Benchmark for CeAuCd (P-62m)

Volume: calculated: r2SCAN 24.57 Å³/atom | experiment: 24.18 Å³/atom (diffraction)